{"compound": "frankdicksonite (barium fluoride)", "method": "HSEsol", "shear modulus (isotropic average) [GPa]": 27.3, "tensile modulus (isotropic) [GPa]": 71.6, "polycrystalline Poisson's ratio ν": 0.314, "elastic stiffness constant C11 [GPa]": 99.5, "elastic stiffness constant C12 [GPa]": 46.5, "elastic stiffness constant C13 [GPa]": 46.5, "measured": "shear modulus = 25.1 GPa (frankdicksonite, 298 K), Young's modulus = 65 GPa (cubic, polycrystal, 293 K), Poisson's ratio = 0.31 (fluorite), C11 = 91.99 GPa (single crystal, 298 K), C12 = 41.57 GPa (single crystal, 298 K)"}
{"compound": "Ca3Fe2Si3O12 garnet", "method": "r2SCAN+D3", "shear modulus (isotropic average) [GPa]": 88.8, "tensile modulus (isotropic) [GPa]": 224, "polycrystalline Poisson's ratio ν": 0.264, "elastic stiffness constant C11 [GPa]": 289, "elastic stiffness constant C12 [GPa]": 92.8, "elastic stiffness constant C13 [GPa]": 92.8, "measured": "shear modulus = 90 GPa (andradite garnet), C11 = 289 GPa (andradite, garnet, single crystal, 298 K, 96 mol% andradite), C12 = 92 GPa (andradite, garnet, single crystal, 298 K, 96 mol% andradite)"}
{"compound": "cadmium telluride (CdTe)", "method": "optB86b-vdW", "shear modulus (isotropic average) [GPa]": 12.7, "tensile modulus (isotropic) [GPa]": 34.3, "polycrystalline Poisson's ratio ν": 0.353, "elastic stiffness constant C11 [GPa]": 48.9, "elastic stiffness constant C12 [GPa]": 34.0, "elastic stiffness constant C13 [GPa]": 34.0, "measured": "shear modulus = 14.2 GPa, Young's modulus = 36.52 GPa (cubic), Poisson's ratio = 0.41 (zincblende), C11 = 53.3 GPa (cubic, single crystal, 300 K, ultrasonic or resonance frequency), C12 = 36.81 GPa (zincblende, 298 K)"}
{"compound": "half-Heusler titanium nickel tin", "method": "revPBE", "shear modulus (isotropic average) [GPa]": 65.6, "tensile modulus (isotropic) [GPa]": 166, "polycrystalline Poisson's ratio ν": 0.266, "elastic stiffness constant C11 [GPa]": 210, "elastic stiffness constant C12 [GPa]": 72.4, "elastic stiffness constant C13 [GPa]": 72.4, "measured": "shear modulus = 67.5 GPa (half-Heusler, isotropic polycrystal, printed as c44, RUS), Young's modulus = 171.6 GPa (half-Heusler, polycrystal, hot-pressed, RUS), Poisson's ratio = 0.271 (half-Heusler, polycrystal, RUS)"}
{"compound": "cubic Laves phase cerium dialuminide", "method": "AM05", "shear modulus (isotropic average) [GPa]": 52.9, "tensile modulus (isotropic) [GPa]": 130, "polycrystalline Poisson's ratio ν": 0.223, "elastic stiffness constant C11 [GPa]": 173, "elastic stiffness constant C12 [GPa]": 30.5, "elastic stiffness constant C13 [GPa]": 30.5, "measured": "Poisson's ratio = 0.168"}
{"compound": "YGG (yttrium gallium garnet)", "method": "RPBE", "shear modulus (isotropic average) [GPa]": 75.9, "tensile modulus (isotropic) [GPa]": 193, "polycrystalline Poisson's ratio ν": 0.271, "elastic stiffness constant C11 [GPa]": 231, "elastic stiffness constant C12 [GPa]": 95.3, "elastic stiffness constant C13 [GPa]": 95.3, "measured": "shear modulus = 92 GPa (garnet, single crystal, average from measured elastic constants, Brillouin scattering), Young's modulus = 235 GPa (garnet, single crystal, average from measured elastic constants, Brillouin scattering), Poisson's ratio = 0.28 (garnet, single crystal, average from measured elastic constants, Brillouin scattering), C11 = 290 GPa (garnet), C12 = 117.3 GPa (ultrasonic velocities)"}
{"compound": "rhenium tetraboride (ReB4)", "space_group": "P63/mmc", "method": "r2SCAN+rVV10", "shear modulus (isotropic average) [GPa]": 243, "tensile modulus (isotropic) [GPa]": 584, "polycrystalline Poisson's ratio ν": 0.200, "elastic stiffness constant C11 [GPa]": 606, "elastic stiffness constant C12 [GPa]": 126, "elastic stiffness constant C13 [GPa]": 121}
{"compound": "natalyite (NaVSi2O6)", "method": "HSEsol", "shear modulus (isotropic average) [GPa]": 75.4, "tensile modulus (isotropic) [GPa]": 189, "polycrystalline Poisson's ratio ν": 0.255, "elastic stiffness constant C11 [GPa]": 231, "elastic stiffness constant C12 [GPa]": 99.1, "elastic stiffness constant C13 [GPa]": 57.9}
{"compound": "AlB2-type scandium diboride", "method": "PBE0", "shear modulus (isotropic average) [GPa]": 212, "tensile modulus (isotropic) [GPa]": 471, "polycrystalline Poisson's ratio ν": 0.112, "elastic stiffness constant C11 [GPa]": 531, "elastic stiffness constant C12 [GPa]": 54.0, "elastic stiffness constant C13 [GPa]": 62.0, "measured": "Young's modulus = 480 GPa (experiment quoted from Levchenko et al.)"}
{"compound": "Cd2SiO4", "space_group": "Fddd", "method": "RPBE", "shear modulus (isotropic average) [GPa]": 34.7, "tensile modulus (isotropic) [GPa]": 92.4, "polycrystalline Poisson's ratio ν": 0.333, "elastic stiffness constant C11 [GPa]": 128, "elastic stiffness constant C12 [GPa]": 40.1, "elastic stiffness constant C13 [GPa]": 108}
{"compound": "HoMnO3", "space_group": "P63cm", "method": "vdW-DF3-opt2", "shear modulus (isotropic average) [GPa]": 74.1, "tensile modulus (isotropic) [GPa]": 193, "polycrystalline Poisson's ratio ν": 0.306, "elastic stiffness constant C11 [GPa]": 225, "elastic stiffness constant C12 [GPa]": 111, "elastic stiffness constant C13 [GPa]": 131}
{"compound": "ZnWO4", "space_group": "P2/c", "method": "rev-vdW-DF2", "shear modulus (isotropic average) [GPa]": 52.2, "tensile modulus (isotropic) [GPa]": 140, "polycrystalline Poisson's ratio ν": 0.343, "elastic stiffness constant C11 [GPa]": 220, "elastic stiffness constant C12 [GPa]": 104, "elastic stiffness constant C13 [GPa]": 115}
{"compound": "α-NbO2", "space_group": "I41/a", "method": "B3LYP", "shear modulus (isotropic average) [GPa]": 98.9, "tensile modulus (isotropic) [GPa]": 259, "polycrystalline Poisson's ratio ν": 0.309, "elastic stiffness constant C11 [GPa]": 405, "elastic stiffness constant C12 [GPa]": 104, "elastic stiffness constant C13 [GPa]": 158, "measured": "shear modulus = 97.19 GPa (tetragonal, 296 K, Hill average from single-crystal constants, ultrasonic pulse), Poisson's ratio = 0.318 (tetragonal, 298 K, Hill average from single-crystal constants, ultrasonic pulse), C11 = 433 GPa (single crystal, 293 K), C12 = 93 GPa (single crystal, 293 K), C13 = 171 GPa (low-temperature phase (distorted rutile), single crystal, low temperature)"}
{"compound": "Ti2AlN", "space_group": "P63/mmc", "method": "AM05", "shear modulus (isotropic average) [GPa]": 126, "tensile modulus (isotropic) [GPa]": 303, "polycrystalline Poisson's ratio ν": 0.198, "elastic stiffness constant C11 [GPa]": 333, "elastic stiffness constant C12 [GPa]": 73.8, "elastic stiffness constant C13 [GPa]": 95.8, "measured": "shear modulus = 112 GPa (ultrasonic pulse echo), Young's modulus = 235 GPa (ceramic, approximate; hot pressed at 1300 C, about 96% Ti2AlN with minor Ti3Al, TiN, Ti3AlN, ultrasonic), Poisson's ratio = 0.18 (MAX phase, hexagonal)"}
{"compound": "θ-copper dialuminide", "space_group": "I4/mcm", "method": "PBE+D3", "shear modulus (isotropic average) [GPa]": 44.5, "tensile modulus (isotropic) [GPa]": 118, "polycrystalline Poisson's ratio ν": 0.325, "elastic stiffness constant C11 [GPa]": 190, "elastic stiffness constant C12 [GPa]": 83.0, "elastic stiffness constant C13 [GPa]": 65.1, "measured": "shear modulus = 41.4 GPa (4.2 K, ultrasonic pulse-echo), Young's modulus = 105 GPa (body-centred tetragonal), Poisson's ratio = 0.34 (4.2 K, ultrasonic pulse-echo)"}
{"compound": "α-tantalum", "method": "SCAN", "shear modulus (isotropic average) [GPa]": 54.7, "tensile modulus (isotropic) [GPa]": 151, "polycrystalline Poisson's ratio ν": 0.379, "elastic stiffness constant C11 [GPa]": 285, "elastic stiffness constant C12 [GPa]": 169, "elastic stiffness constant C13 [GPa]": 169, "measured": "shear modulus = 69.2 GPa (bcc), Young's modulus = 185.7 GPa (bcc), Poisson's ratio = 0.34 (polycrystal, 295 K), C11 = 263.9 GPa (bcc, single crystal), C12 = 154.5 GPa (bcc, 298 K)"}